Formula	Symmetry	Case	experiment	Theory	Result
CoPdNi	P-3m1	Zn dopant on a Co site, 25% Zn doping	-	PBEsol	lattice constant a 2.609 Å; lattice constant c 12.40 Å; mean distance from the doped site to its 12 nearest neighbours 2.591 Å; change in volume per atom 1.596 %
ordered Na0.5Li0.5Ta0.5Nb0.5O3	R3	Mg dopant on a Li site, sublattice concentration 1/4	-	PBEsol	lattice constant a 5.340 Å; lattice constant c 13.77 Å; mean distance from the doped site to its 6 nearest neighbours 2.159 Å; change in volume per atom -0.117 %
Ag2Zn	I4/mmm	In substituting for Zn, 1 in 9	-	PBE	lattice constant a 2.974 Å; lattice constant c 11.58 Å; mean distance from the doped site to its 12 nearest neighbours 2.910 Å; change in volume per atom 2.009 %
CuPt-ordered GaAlAs2	R3m	Sn substituting for Ga, 1 in 7	-	r²SCAN	lattice constant a 4.039 Å; lattice constant c 19.89 Å; mean distance from the doped site to its 4 nearest neighbours 2.647 Å; change in volume per atom 2.667 %
MnRhAs	P-62m	-	a = 6.482, c = 3.714 Å (diffraction)	PBEsol	lattice constant a 6.412 Å; lattice constant c 3.590 Å
WSiC2	P3m1	P dopant on a C site (next to 4 Si), sublattice concentration 1/16	-	r²SCAN	lattice constant a 3.143 Å; lattice constant c 11.15 Å; mean distance from the doped site to its 4 nearest neighbours 2.203 Å; change in volume per atom 3.025 %
PdPtSTe	R3m	Sb dopant on a S site, sublattice concentration 1/7	-	r2SCAN+D3(BJ)	lattice constant a 3.834 Å; lattice constant c 18.97 Å; mean distance from the doped site to its 3 nearest neighbours 2.549 Å; change in volume per atom 1.768 %
AgCuAl2	Pmm2	-	-	PBE	lattice constant a 2.897 Å; lattice constant b 4.244 Å; lattice constant c 4.997 Å